At the r2SCAN+rVV10 level, monoclinic BiGa2O5 (C2/c, #15) shows an atomic volume of 11.6 Å³/atom. At the DFT (PBEsol) level, the (010) surface of orthorhombic Nb2V10Au3Hg (Pmmm, #47) shows a γ_surf of 2.38 J/m². According to HSE06 hybrid DFT, CaSnO3 (R-3) has a calculated minimum direct energy gap of 5.13 eV, a calculated energy gap including spin-orbit interaction of 4.85 eV, a crystal density of 5.15 g cm⁻³ and a signed distance to the hull of all other phases (positive above) of -10 meV/atom. In experiments on CaSnO3 (R-3), the band gap is 4.4 eV (powder, optical absorption). In experiments on CaSnO3 (perovskite type, Pnma), the density is 5.572 g/cm³ (X-ray cell volume). According to r2SCAN meta-GGA, the (001) surface of orthorhombic MnFeB2 (Amm2, #38) has a γ_surf of 2.55 J/m². At the HSE06 hybrid DFT level, monoclinic Cs2BaTiSe5 (P21, #4) shows a calculated band-gap energy of 1.27 eV. According to PET-MAD, harmonic, on a structure that the potential relaxed and DFT didn't, monoclinic NaPdZn (P2/m, #10) has a minimum optical mode frequency at Γ from a machine-learning force field (MLFF, imaginary modes negative) of 5 1/cm, a ML-potential frequency of the top Gamma-point phonon excluding the LO shift of 223 1/cm, a MLIP-predicted frequency of the softest cell-doubling mode (negative for an unstable mode) of 1 1/cm, a frequency of the most unstable phonon mode with a machine-learned interatomic potential (negative, or 0 if all modes are stable) of 0 1/cm, a maximum phonon frequency (machine-learning potential) of 223 1/cm and a MLIP-predicted mean phonon wavenumber of 124 1/cm. According to HSE06 hybrid DFT, monoclinic Ca2Ru3O8 (C2/m, #12) has a calculated minimum direct energy gap of 1.85 eV. According to r2SCAN meta-GGA, trigonal FeHfTe2 (P3m1, #156) has a crystal density of 7.30 g cm⁻³, a signed distance to the hull of all other phases (positive above) of 208 meV/atom, a cohesive energy of 4.43 eV/atom and a density of states at the Fermi level of 0.33 per eV per atom. At the PBEsol+DMFT at 600 K with a fixed double counting level, tetragonal MnFePd2 (P4/mmm, #123) (double counting: fixed, bands: pbesol, kelvin: 600) shows a magnetic-ion PDOS normalized to the total DOS at the poorer DMFT gap edge (0 when the gap is absent or determined by a wide band) of 0.00 % and an average long-lived magnetic moment of the Mn atoms from DMFT of 3.92 μ_B. According to r2SCAN meta-GGA, triclinic Nb2HgZn2Al2Si2 (P-1, #2) has a crystal density of 6.94 g cm⁻³, a signed distance to the hull of all other phases (positive above) of 113 meV/atom, a cohesive energy of 3.89 eV/atom and a density of states at the Fermi level of 0.32 per eV per atom. According to r2SCAN+U, triclinic LuCuO3 (P-1, #2) has an E_f of -2.27 eV/atom. At the HSEsol level, PbFe2O4 (P1) shows an E_f of -1.53 eV/atom. At the r2SCAN meta-GGA level, monoclinic LiY (P21/m, #11) (remark: the magnetic order is undecided) shows a maximum magnetic moment on an individual atom of 0.43 μ_B, a μ_0M_s of 0.06 T, a magnitude of the spin polarization at the Fermi level of 7 % and a lowest energy among non-FM spin configurations, referenced to FM of 0.0 meV per magnetic atom. At the HSE06 hybrid DFT level, tetragonal NbV3O10 (P-4m2, #115) shows a calculated band-gap energy of 2.61 eV. According to r2SCAN+rVV10, monoclinic TaNF2 (P21, #4) has an E_f of -2.62 eV/atom. According to r2SCAN meta-GGA, Na4SrLa3V6W2O24 (C2) (remark: the magnetic order is undecided) has a net magnetization of 0.07 μB per atom. According to r2SCANh, monoclinic ordered Sn0.5Ge0.5 (P21/m, #11) has an E_f of 0.05 eV/atom. At the r2SCAN+rVV10 level, Mn3Se2S (Cmc21) shows a maximum magnetic moment on an individual atom of 4.15 μ_B, a μ_0M_s of 0.00 T and a lowest energy among non-FM spin configurations, referenced to FM of -151 meV per magnetic atom. At the DFT (PBEsol) level, the (02-21) surface of Fe15Ni17 (R-3m) shows a γ_surf of 2.29 J/m². At the r2SCAN meta-GGA level, Cs4SiBr3 (P-42m) shows an E_f of -1.49 eV/atom. At the r2SCAN meta-GGA level, Pt2O3 (P2/m) shows a net magnetization of 0.00 μB per atom. At the r2SCAN+rVV10 level, WO3(NO)(NO3) (Cm) shows an atomic volume of 13.6 Å³/atom. According to r2SCAN+rVV10, tetragonal AsTeO4Br (I4/mmm, #139) has a net magnetization of 0.00 μB per atom. At the r2SCAN+rVV10 level, CuSnO3 (R-3c) shows a net magnetization of 0.00 μB per atom. At the r2SCAN meta-GGA level, the (111) surface of L21 MnCo2As shows a γ_surf of 1.80 J/m². According to r2SCAN meta-GGA, orthorhombic CrWN2 (Cmcm, #63) has a maximum magnetic moment on an individual atom of 2.82 μ_B, a μ_0M_s of 0.00 T and a lowest energy among non-FM spin configurations, referenced to FM of -339 meV per magnetic atom. At the r2SCAN meta-GGA level, monoclinic Mn2TiO6 (Pc, #7) shows an atomic volume of 9.5 Å³/atom. According to r2SCAN+rVV10, monoclinic indium oxyfluoride (P21/m, #11) has a net magnetization of 0.00 μB per atom. At the r2SCAN+rVV10 level, monoclinic NiSnSb2S6 (P21/c, #14) shows a calculated minimum direct energy gap of 1.22 eV. According to r2SCAN meta-GGA, orthorhombic Au2GaSi2 (Pmm2, #25) has an atomic volume of 19.6 Å³/atom. According to r2SCAN meta-GGA, trigonal Fe4Al2O9 (P-3c1, #165) has a shear modulus μ of 104 GPa and a modulus of elasticity of 271 GPa. According to r2SCAN+U, Fe32O35 (P1) has a K0 of 159 GPa.